half-Heusler ScNiSb, under 7.5 GPa pressure by DFT-HSE06 => theoretical energy gap 0.44 eV [measured: ScNiSb (F-43m) at ambient pressure: band gap = 0.38 eV (Arrhenius fit of resistivity)]
Cu2O in Pn-3m, -1.5% biaxial strain in the (001) plane by rigid-ion Morse (force field) => energy difference ΔE with respect to the unstrained lattice -0.440 meV/atom, mean in-plane stress σ∥ (positive = tensile) 0.346 GPa